Calculated properties

Formula; Symmetry; Case; expt.; Functional; Remark; Result
Mg₂VWO₆; P1; -; -; r2SCAN+U; -; enthalpy of formation -2.59 eV/atom
Ba₄Ta₆O₁₉; I23; -; -; r2SCAN, quasi-harmonic to first order; -; "direction-averaged linear expansion coefficient α_L(300 K) computed with the r2SCAN functional 8.3 ppm/K; mean linear CTE (300–1000 K, r2SCAN) 9.4 ppm/K; average Grüneisen parameter at 300 K (r2SCAN) 1.07; thermal pressure coefficient αK_T at 300 K calculated with r²SCAN 2.25 MPa/K"
VO2F; Pmm2; -; -; r2SCAN+U; -; static dielectric constant κ 78.1
Ir₂Pt₃P₁₀; P2₁/c; -; -; Boltzmann equation in r2SCAN; -; "relative coherence contribution to the lattice thermal conductivity at 300 K (BTE, r2SCAN) 0.30 %; κ_ph anisotropy ratio (max/min, 300 K, r2SCAN-BTE) 1.40; minimum over directions of the lattice thermal conductivity κ_l at 300 K from r2SCAN Boltzmann transport 35.86 W/(m·K); r2SCAN Boltzmann-equation mean phonon linewidth relative to frequency at 300 K 0.22 %; lattice thermal conductivity (κ_xx + κ_yy + κ_zz)/3 at 300 K in r2SCAN 44.5 W/(m·K)"
La₃PdGa₃Si₂; P6̄2m; -; -; r2SCAN meta-GGA; -; "calculated density 6.32 g/cm3; energy above the convex hull of competing phases 52 meV atom⁻¹; E_coh per atom 4.60 eV/atom; electronic DOS g(E_F) 0.60 per eV per atom"
LaB₃O₆; R3; -; -; r2SCAN meta-GGA; -; net spin moment 0.00 Bohr magnetons per atom
TlTaW2Se6; P-62m; temperature: 300; -; r2SCAN+rVV10; -; "lattice contribution to the thermal conductivity at 300 K, maximized over direction (Boltzmann equation, r2SCAN functional) 7.48 W/(m·K); Tr(κ_L)/3 of the isotopically pure material at 300 K (BTE, r2SCAN functional) 5.43 W/(m·K); relative weight of four-phonon processes in the scattering of heat-conducting phonons at 300 K (r2SCAN Boltzmann transport) 12.1 %; Λ_50 at 300 K (phonon BTE, r2SCAN) 29.1 nm; κ_lat along the a axis at 300 K from the phonon Boltzmann equation in r2SCAN 7.48 W/(m·K); lattice thermal conductivity along the b axis at 300 K (BTE, r2SCAN) 7.48 W/(m·K)"
Nb₂O₃N; Imm2; -; -; r2SCAN meta-GGA; -; net spin moment 0.00 Bohr magnetons per atom
Y₃Ta₃NiOsIr₄Sb₆; Pmm2; (001) face, NM calculation; -; r2SCAN meta-GGA; may be polar; E_surf 1.78 J m-2
SrHfZr₂N₄; R3̄m; -; -; r2SCAN meta-GGA; -; "calculated density 8.01 g/cm3; energy above the convex hull of competing phases 36 meV atom⁻¹; E_coh per atom 6.59 eV/atom; electronic DOS g(E_F) 0.21 per eV per atom"
FeNiBe₂; P4/mmm; -; -; r2SCAN meta-GGA; -; "largest local moment 2.37 Bohr magnetons; saturation magnetization 0.68 T; absolute spin polarisation at the Fermi level 39 %; energy gain of the FM state over the most stable alternative spin configuration 34 meV per magnetic atom"
TiO2-II; Pbcn; -; TiO2 (Pbcn): band gap 3.18 eV (powder, nanostructure, valence-loss EELS and UV-VIS diffuse reflectance); r2SCANh; -; calculated E_gap 3.94 eV